α-Cr2O3
functional: revPBE
remark: in its own antiferromagnetic order
magnetic moment per atom: 0.00 μB per atom

Eu2ZnGe2OS6 (P-421m, tetragonal)
functional: rVV10
remark: in its own antiferromagnetic order
magnetic moment per atom: 0.00 μB per atom

orthorhombic VIr
functional: r2SCAN-L
magnetic moment per atom: 0.00 μB per atom

CaC2-type KO2
functional: r2SCAN+D4
magnetic moment per atom: 0.33 μB per atom

Yb2CdS4 (Fd-3m, cubic)
functional: optB86b-vdW
remark: in its own antiferromagnetic order
magnetic moment per atom: 0.00 μB per atom

Fe2BP3O12 (P63/m, hexagonal)
functional: BLYP
remark: in its own antiferromagnetic order
magnetic moment per atom: 0.00 μB per atom

M-type hexaferrite BaFe12O19
functional: r2SCAN+rVV10
magnetic moment per atom: 0.62 μB per atom
expt.: saturation moment per atom = 0.625 μB (M-type hexaferrite, low temperature)

Heusler Mn2VGa (Fm-3m, cubic)
functional: optB88-vdW
magnetic moment per atom: 0.49 μB per atom
expt.: saturation moment per atom = 0.45 μB (polycrystal, 5 K, SQUID VSM magnetisation)

inverse spinel CuFe2O4 (Imma, orthorhombic)
functional: PBEsol
magnetic moment per atom: 0.12 μB per atom
expt.: CuFe2O4 (spinel, Fd-3m): saturation moment per atom = 0.186 μB (0 K)

CeTe3 (Cmcm, orthorhombic)
functional: PBE
remark: in its own antiferromagnetic order
magnetic moment per atom: 0.00 μB per atom

millerite (NiS)
functional: revTPSS
magnetic moment per atom: 0.00 μB per atom

EuB6 (Pm-3m, cubic)
functional: HSEsol
magnetic moment per atom: 1.00 μB per atom
expt.: saturation moment per atom = 1 μB (cubic hexaboride)

EuGa2Se4 (Fddd, orthorhombic)
functional: optB88-vdW
magnetic moment per atom: 0.00 μB per atom

γ′-Fe4N (Pm-3m)
functional: RPBE
magnetic moment per atom: 2.04 μB per atom
expt.: saturation moment per atom = 1.78 μB

H-phase Ti2AlC
functional: PBE+D3
magnetic moment per atom: 0.00 μB per atom

GdPdBi (F-43m)
functional: revPBE
remark: in its own antiferromagnetic order
magnetic moment per atom: 0.00 μB per atom

HfRh (Pm-3m)
functional: PBE0
magnetic moment per atom: 0.20 μB per atom

R-phase BiFeO3
functional: rev-vdW-DF2
remark: in its own antiferromagnetic order
magnetic moment per atom: 0.00 μB per atom
expt.: BiFeO3 (perovskite): saturation moment per atom = 0.01 μB (in a saturating field, 5 K, weak ferromagnetism of canted antiferromagnet, epitaxial film, SQUID magnetometry)

Heusler Ni2HfAl (Fm-3m, cubic)
functional: PBE+D3
magnetic moment per atom: 0.00 μB per atom

C15 CeAl2
functional: PBEsol
magnetic moment per atom: 0.27 μB per atom

Sr2CuO2Cl2 (I4/mmm, tetragonal)
functional: r2SCAN0
remark: in its own antiferromagnetic order
magnetic moment per atom: 0.00 μB per atom

rutile-type NiF2
functional: BEEF-vdW
remark: in its own antiferromagnetic order
magnetic moment per atom: 0.00 μB per atom

Ca3Cr2Si3O12 (Ia-3d)
functional: BEEF-vdW
remark: in its own antiferromagnetic order
magnetic moment per atom: 0.00 μB per atom

Ni2TiIn (Fm-3m, cubic)
functional: RPBE
magnetic moment per atom: 0.00 μB per atom